Simulation summary

compound	symmetry	system	theory	remark	theoretical band gap [eV]	observed
Cu₂CdSiSTe₂Se	Cm	+2.4% [100]/[010] shear strain	HSE06	-	1.3	-
Ta₃HfC₄	Pmmm	-	HSE06	-	0.0	-
PtAu₂In	I-4m2	-	HSE06	-	0.0	-
rock-salt lanthanum phosphide	Fm-3m	-	M06-SX	-	0.2	-
Al2SbBi	P-4m2	-	HSE06	-	1.2	-
Be2CdS2Se	Cmc21	-	PBEsol	-	2.6	-
GaAlNAs	P222₁	-	N12-SX	-	0.0	-
Na₂AuH₅	I4mm	-	CAM-B3LYP	-	4.6	-
K2ClBr	R-3m	-	r2SCAN	-	5.2	-
BaNiSn₃	I4mm	cell parameters taken from SrNiSn₃	PBEsol	-	0.0	-
MgZn2In2Se6	P1	-1% biaxial strain in the (100) plane	AK13	-	2.1	-
Mg2CdZnO4	R3m	+3% uniaxial strain along [0001]	DD-r2SCANH	-	3.7	-
Ge₈SiC	Imm2	-2.4% isotropic strain within the (001) plane	GFN1-xTB (tight binding)	-	0.0	-
Sn₃S₂Se	Immm	-	LDA	-	0.0	-
WSeTe	C2/m	-1% isotropic strain within the (100) plane	HSE06+D3(BJ)	-	0.0	-
Ca₂PdPtN₂	Pmmm	-	r2SCAN	-	0.0	-
PtAuAl₂	Fm-3m	-	HSE06	-	0.0	-
ordered Hf₀.₅Ti₀.₅SnC₂	P3m1	-1% isotropic strain within the (11-20) plane	GW (G0W0 from r2SCAN)	-	1.8	-
ZrMoSi	Fmmm	-	PBEsol+DMFT	-	0.0	-
Ca₂ScAgO₄	P4/mmm	-	HSE06	-	3.3	-
rhombohedral BaBiO3	R-3	-	LDA	-	0.4	-
wolframite-type nickel molybdate	-	-	HSE12s	not the ground state	3.8	band gap 1.7 eV (polycrystal, 295 K, optical reflectance edge)
Mo₃Ni₂	C2/m	-	AM05	-	0.0	-
AuCd₂Ga	R3m	-	r2SCAN	-	0.0	-
PbIn₄P₄Se	R3m	-	RS-DDH+SOC	-	0.8	-
Mg₄Pd₃In	P4/mmm	cell parameters taken from Mg₄Ag₃In	SCAN+rVV10	-	0.0	-
PbMg₃Zn₂Se₆	Cm	-	GW (G0W0 from r2SCAN)	-	2.6	-
IrCu₂Al₄	Cmmm	-	OFR2	-	0.0	-
K2Ag4BiAs	Pmm2	-	HSE06	-	0.0	-
B2 ScAg	-	-	LDA	-	0.0	-
zircon-type lutetium orthovanadate	-	-	DD-PBE0	-	4.9	band gap 3.79 eV (normal-incidence reflectance maximum)
tungsten dioxide (WO₂)	I4/mmm	-	LDA	-	0.0	-